LiCa2LaTi4O12 in I4/mmm, at 16 GPa
functional: LDA
length of lattice vector a: 5.277 Å
unit-cell edge length c: 14.94 Å
volumetric mass density: 4.867 g/cm3
average distance from each atom to its closest neighbor: 2.016 Å
minimum first-shell distance around Li: 2.638 Å
longest Li–X distance (X = first-shell neighbor): 2.683 Å

IrRu3 in Pmm2
functional: PBE
length of lattice vector a: 2.729 Å
cell parameter along the b axis: 4.318 Å
unit-cell edge length c: 4.734 Å
volumetric mass density: 14.74 g/cm3
average distance from each atom to its closest neighbor: 2.671 Å

Hf2Zr2C3N in R-3m, +0.5% biaxial strain in the (0001) plane
functional: r²SCAN
length of lattice vector a: 3.303 Å
unit-cell edge length c: 32.13 Å
volumetric mass density: 9.673 g/cm3
average distance from each atom to its closest neighbor: 2.295 Å
minimum first-shell distance around N: 2.344 Å
longest N–X distance (X = first-shell neighbor): 2.344 Å

γ-Ca2SiO4 in Pnma
functional: r²SCAN
length of lattice vector a: 11.23 Å
cell parameter along the b axis: 6.766 Å
unit-cell edge length c: 5.088 Å
volumetric mass density: 2.960 g/cm3
average distance from each atom to its closest neighbor: 1.831 Å
shortest Ca–X distance (X any atom): 2.296 Å
lab value: a = 11.211, b = 6.753, c = 5.074 Å (diffraction, on the paper's own axes), density = 2.97 g/cm³ (γ (olivine structure), 293 K)

CGeLi4O6 in C2, 16 GPa
functional: r²SCAN
length of lattice vector a: 9.123 Å
cell parameter along the b axis: 5.138 Å
unit-cell edge length c: 5.219 Å
volumetric mass density: 3.493 g/cm3
average distance from each atom to its closest neighbor: 1.598 Å
minimum first-shell distance around O: 1.251 Å

β-tin-type InSb in I-4m2
functional: PBEsol
length of lattice vector a: 5.810 Å
unit-cell edge length c: 3.163 Å
volumetric mass density: 7.359 g/cm3
average distance from each atom to its closest neighbor: 3.011 Å
minimum first-shell distance around In: 3.011 Å
longest In–X distance (X = first-shell neighbor): 3.163 Å
lab value: InSb (cubic, F-43m): density = 5.78 g/cm³

Mn3Ni9Ga4 in P4/mmm, +1.6% biaxial strain in the (001) plane
functional: PBE
length of lattice vector a: 5.457 Å
unit-cell edge length c: 6.524 Å
volumetric mass density: 8.308 g/cm3
average distance from each atom to its closest neighbor: 2.515 Å
minimum first-shell distance around Ga: 2.513 Å
longest Ga–X distance (X = first-shell neighbor): 2.729 Å

Se5TaV in I4mm, 2 GPa
functional: PBE
length of lattice vector a: 6.638 Å
unit-cell edge length c: 11.35 Å
volumetric mass density: 4.162 g/cm3
average distance from each atom to its closest neighbor: 2.329 Å
minimum first-shell distance around Se: 2.269 Å
longest Se–X distance (X = first-shell neighbor): 2.457 Å

O5Rb2Zr2 in P4/mmm
functional: PBEsol
length of lattice vector a: 4.055 Å
unit-cell edge length c: 9.007 Å
volumetric mass density: 4.858 g/cm3
average distance from each atom to its closest neighbor: 2.231 Å

Pt2PdNiGe4 in Pm
functional: PBEsol
length of lattice vector a: 5.609 Å
cell parameter along the b axis: 3.616 Å
unit-cell edge length c: 6.058 Å
volumetric mass density: 11.43 g/cm3
average distance from each atom to its closest neighbor: 2.439 Å
conventional-cell β: 90.10 deg

Mo3SSe4Te in Cm
functional: PBE+D3(BJ)
length of lattice vector a: 12.96 Å
cell parameter along the b axis: 3.298 Å
unit-cell edge length c: 9.971 Å
volumetric mass density: 7.005 g/cm3
average distance from each atom to its closest neighbor: 2.504 Å
conventional-cell β: 121.9 deg

alpha-B3LaO6, +1.2% isotropic strain within the (001) plane
functional: PBEsol
length of lattice vector a: 10.00 Å
cell parameter along the b axis: 8.244 Å
unit-cell edge length c: 6.449 Å
volumetric mass density: 4.210 g/cm3
average distance from each atom to its closest neighbor: 1.485 Å
minimum first-shell distance around O: 1.340 Å
lab value: B3LaO6 (C2/c): b = 8.165 Å (single crystal, single-crystal X-ray diffraction, on the paper's own axes); unstrained B3LaO6 (C2/c): density = 4.2 g/cm³ (single crystal, X-ray density, X-ray diffraction)

Pb2SSe, sheet
functional: PBEsol
length of lattice vector a: 4.251 Å
cell parameter along the b axis: 4.256 Å
average distance from each atom to its closest neighbor: 2.725 Å
thickness excluding van der Waals radii: 2.778 Å
minimum first-shell distance around Se: 2.778 Å
longest Se–X distance (X = first-shell neighbor): 3.019 Å

C5Si3Sn2 in Cm
functional: PBE
length of lattice vector a: 10.88 Å
cell parameter along the b axis: 3.284 Å
unit-cell edge length c: 8.099 Å
volumetric mass density: 5.019 g/cm3
average distance from each atom to its closest neighbor: 1.953 Å
conventional-cell β: 119.2 deg

TiSnTeSSe2, sheet
functional: PBE
length of lattice vector a: 7.479 Å
cell parameter along the b axis: 7.601 Å
average distance from each atom to its closest neighbor: 2.572 Å
thickness excluding van der Waals radii: 3.671 Å
minimum first-shell distance around Ti: 2.321 Å
longest Ti–X distance (X = first-shell neighbor): 2.922 Å

Ga2SeTe in P3m1, +0.8% isotropic strain within the (0001) plane
functional: PBE+D3(BJ)
length of lattice vector a: 3.970 Å
unit-cell edge length c: 16.06 Å
volumetric mass density: 5.244 g/cm3
average distance from each atom to its closest neighbor: 2.522 Å
minimum first-shell distance around Se: 2.537 Å
longest Se–X distance (X = first-shell neighbor): 2.538 Å